Crystal & Space group & Case & Theory & Remark & Ionisation energy [eV] & experimental value \\
\hline
BN & Fmm2 & two-dimensional crystal, layer count 4 & HSE06@PBE & - & 6.49 & - \\
zincblende Si₀.₅Ge₀.₅ & - & (110) surface, H-passivated thin film, t = 3.9 Å & PBEsol & - & 4.97 & - \\
Ge3SSeTe & P3m1 & (11-20) surface, 4.0 Å film & HSE06 & - & 5.15 & - \\
zincblende SnC & - & (110) surface, H-passivated thin film, t = 5.3 Å & HSE06+D3(BJ) & - & 5.20 & - \\
MoSTe & - & two-dimensional crystal & r²SCAN & doubtful & 6.07 & - \\
SnS₂ & I-42d & (110) surface, 13.6 Å thick & r²SCAN & - & 6.78 & SnS2 (P-3m1): ionisation energy 6.54 eV \\
SnSSe & P2₁/m & two-dimensional crystal, layer count 2 & revPBE+D3(BJ) & - & 5.96 & - \\
HfSn2SSe5 & Cm & sheet, 2 layers & LDA & - & 6.05 & - \\
tetragonal rutile SnO₂ & - & (001) surface, 9.6 Å thick & r²SCAN & - & 6.85 & SnO2 (rutile, P42/mnm): ionisation energy 8.5 eV \\
Sn₃TiS₇Se & - & neutral antisite Se on the S sublattice (Se_S) (site 3 of 5) in a sheet, 36-atom simulation cell & SCAN & - & 6.75 & - \\
BiSbTe₃ & R3m & two-dimensional crystal, layer count 2 & LDA & - & 5.09 & - \\
Sb₄SeSTe₄ & Pm & two-dimensional crystal, layer count 2 & optB88-vdW & doubtful & 5.15 & - \\
LiCsS & P6₃/mmc & (11-20) surface, 8.5 Å thick & HSE06@PBE & - & 4.33 & - \\
SnGeTe2 & Cm & (010) surface, 6.4 Å film & HSE06 & - & 4.67 & - \\
GeSSe & - & neutral antisite S on the Se sublattice (S_Se) in a sheet, 36-atom simulation cell & PBE & doubtful & 6.12 & - \\
Ge3C & P63mc & (11-20) surface, 7.3 Å film & PBE & - & 4.29 & - \\